Computed values

At the DFT-PBEsol level, a two-dimensional structure of ordered WSSe₀.₅Te₀.₅ (remark: doubtful) shows an electron affinity of 3.99 eV.
At the DFT-r2SCAN level, Ta₆Mo in I4/mmm, no. 139 (at 6 gigapascals) shows a density of states within about 0.2 eV of the Fermi level of 1.103 states/eV per atom.
According to DFT (LDA), stannite Cu₂ZnGeSe₄ in I4̄2m, no. 121 (remark: doubtful: it includes the strain energy of another functional's geometry) has a formation energy of -0.33 eV per atom.
At the DFT-PBEsol level, ordered In₀.₈₇₅Ga₀.₁₂₅P₀.₂₅As₀.₇₅ in Pmm2, no. 25 ((001) biaxial strain, ε = +2%) shows a calculated band gap of 0.00 eV.
At the DFT-HSE06 level, TiIr₃Ga₂ in P4/mmm, no. 123 (at 5 gigapascals) shows a bulk modulus of 278 GPa.
According to AM05, AuSb₂ in Fm3̄m, no. 225 has a calculated band gap of 0.00 eV. In the lab, AuSb2 (C2) shows a band gap of 0 eV (a metal, no gap).
According to r2SCAN+D3(BJ), Ga4SeS3 in C2/m (C2/m order with 44% unlike pairs) has a volume of 22.3 Å³ per atom.
At the vdW-DF-cx level, Li₂HCl in R3̄m, no. 166 ((0001) plane strained biaxially by +3%, remaining dimensions unchanged) shows a calculated band gap of 4.00 eV.
According to MACE-MPA-0 (machine-learned potential), Mg₆Zr₃Sc₅ in Amm2, no. 38 (ordering with Amm2 symmetry, 25% of pairs unlike) has a formation energy of -0.03 eV per atom.
At the DFT-r2SCAN level, Sr2Mg2ZnGa3Si4 in Cm shows a mean distance from the Ga site to its 7 nearest neighbours of 2.709 Å.
According to DFT-PBEsol, MnGaGe in P4/nmm, no. 129 (magnetic moments reversed on every other (110) plane) has a net magnetic moment of 0.00 μB per atom. In the lab, MnGaGe (P4/nmm) shows a saturation moment per atom of 0.5533 μB (4.2 K, saturation magnetization).
According to N12, BaGa₂B₂O₇ in R32, no. 155 (remark: doubtful) has a hole mass (harmonic mean over directions) of 9.115 m_e.